Computed values

Within r²SCAN, Sr3GaVO7 in I4mm is found to have a largest local spin magnetic moment μ_spin of 0.000 Bohr magnetons.
hexagonal close-packed Pd (+4.5% shear strain between [1-100] and [0001]) was studied in GFN1-xTB (tight binding), where its elastic strain energy equals 1.969 meV atom⁻¹ and its shear stress component equals 0.899 GPa.
ordered W0.25Mo0.75O3 in Pm (-1.5% biaxial strain in the (001) plane) was studied in rev-vdW-DF2, where its CBM effective mass equals 0.72 m_e.
Within PBEsol+D3, a 2D slab of ordered SnS1.25Se0.75 (+4.8% biaxial strain in its plane) (remark: doubtful) is found to have an E_vac − E_CBM of 5.45 eV.
YNi2B2C in I4/mmm (+2% biaxial strain in the (001) plane) was studied in PET-OMat-S (machine-learned potential), where its elastic strain energy equals 6.095 meV atom⁻¹ and its half-trace of the in-plane stress tensor (compression negative) equals 4.057 GPa.
Within PBEsol, CoFe2Pt in P4/mmm (remark: not the ground state) is found to have an average DOS within approximately ±0.4 eV of the Fermi level of 1.151 states/eV per atom and a largest local spin magnetic moment μ_spin of 2.559 Bohr magnetons.
Within PET-OMAD-S (machine-learned potential), HfSiC2 in R3m is found to have an atomic volume of 13.0 Å³/atom.
Within r²SCAN, violarite (FeNi2S4) in Fd-3m is found to have an average DOS within approximately ±0.4 eV of the Fermi level of 0.509 states/eV per atom.
Within PET-OMat-S (machine-learned potential), ScZnAlO4 in R3m (-1.5% biaxial strain in the (0001) plane) is found to have an elastic strain energy of 4.716 meV atom⁻¹ and a half-trace of the in-plane stress tensor (compression negative) of -4.636 GPa.
Within MACE-MPA-0 (machine-learned potential), TiAlCu2 in P4mm is found to have a Hill-averaged shear modulus G_H of 51.41 GPa, a Hill-averaged Young's modulus of 135.9 GPa, a single-crystal elastic constant C11 of 157.4 GPa, a single-crystal elastic constant C12 of 106.0 GPa, a single-crystal elastic constant C13 of 115.0 GPa and a single-crystal elastic constant C33 of 156.5 GPa.
Within PBE+D3(BJ), LiAg2Sb in Fm-3m is found to have an atomic volume of 18.2 Å³/atom.
Sn2GeSiO8 in Cmm2 was studied in PBE0@PBE, where its calculated minimum vertical band gap equals 3.651 eV.
Within PBE, SnO2 in P42/mnm (on the lattice of RuO2) is found to have a softest optical mode frequency at q = 0 (negative if unstable) of -161.0 cm^-1.
Within r²SCAN, ordered InP0.5As0.5 in F-43m is found to have a reciprocal of the direction-averaged inverse hole effective mass of 0.094 m_e and a ΔE vs. R3m order of -0.004 meV atom⁻¹.
TaNb3 in Pm-3n was studied in PBEsol (remark: doubtful), where its average DOS within approximately ±0.2 eV of the Fermi level equals 1.308 states/eV per atom.
Within PBEsol, InYAl2N4 in P-42m is found to have a reciprocal of the direction-averaged inverse hole effective mass of 1.320 m_e, a Hill-averaged shear modulus G_H of 55.10 GPa, a Hill-averaged Young's modulus of 147.9 GPa, a single-crystal elastic constant C11 of 197.2 GPa and a single-crystal elastic constant C12 of 131.0 GPa.
Within PBEsol, Ru2PS2Br in P21 (+2.25% biaxial strain in the (001) plane, other dimensions held) (remark: doubtful: the average over energy may be far from the value at the Fermi level itself, and can even change the other way) is found to have an average DOS within approximately ±0.4 eV of the Fermi level of 0.238 states/eV per atom.
HfSnSi2O8 in I-4m2 (-2.4% biaxial strain in the (001) plane) was studied in PBE, where its out-of-plane strain ε_⊥ for the (001) orientation equals 1.681 %.
A sheet of GePH6F was studied in PBE+D2 (remark: doubtful), where its valence band maximum below the vacuum level equals 7.23 eV.
YFeNi4Se8 in F-43m (at 6 GPa) was studied in PBEsol, where its net magnetization equals 0.06 μB/atom.
Within PET-MAD-S 1.6 (machine-learned potential), InGaAsBi in Pmm2 is found to have an atomic volume of 30.1 Å³/atom.
Within r²SCAN, ordered Cd0.6Zn0.4O in R-3m is found to have an atomic volume of 11.6 Å³/atom.
Experimentally, unstrained Sn (I4/mmm) has a volume of 29.51 Å³/atom (diffraction). bct Sn in I4/mmm (-2.4% biaxial strain in the (110) plane) was studied in r²SCAN, where its atomic volume equals 27.0 Å³/atom.
Within PBEsol, fcc Ta (remark: doubtful: the cell is unstable against strain in DFT) is found to have a single-crystal elastic constant C11 of 106.5 GPa, a single-crystal elastic constant C12 of 249.5 GPa and a single-crystal elastic constant C44 of 51.40 GPa.
Within LDA, ordered Si0.5Ge0.5 in R-3m (+1% uniaxial strain along [0001]) (remark: doubtful: the gap is so narrow that the bands may be inverted) is found to have a reciprocal of the direction-averaged inverse hole effective mass of 0.146 m_e.
TiSi3C4 in P-4m2 was studied in MACE-MPA-0 (machine-learned potential), where its softest optical mode frequency at q = 0 (negative if unstable) equals 156.7 cm^-1.
Within PBEsol, Pd3PtSe4S4 in P-1 (+3% biaxial strain in the (001) plane, other dimensions held) is found to have a half-trace of the in-plane stress tensor (compression negative) of 5.728 GPa.
Within PBE, Ge3Si3N8 in R3 (remark: doubtful) is found to have a reciprocal of the direction-averaged inverse hole effective mass of 1.545 m_e.
Within LDA, RuCoNi2Si8 in P2/m is found to have a formation energy from the elements of -0.50 eV atom⁻¹.
TaNb2VO10 in Pm (-2.4% uniaxial strain along [010]) was studied in PBE, where its a-axis lattice constant equals 4.004 Å, its lattice parameter b equals 3.702 Å, its unit cell dimension c equals 12.93 Å, its density equals 5.006 g/cm³, its mean nearest-neighbor separation equals 1.823 Å and its smallest first-neighbour distance of tantalum equals 1.841 Å.
Within revPBE, a 2D slab of MoPtS4 is found to have a work function of 5.07 eV.
Ni3Ag2Cu3Pd4 in P3m1 was studied in PBEsol, where its formation energy from the elements equals 0.06 eV atom⁻¹.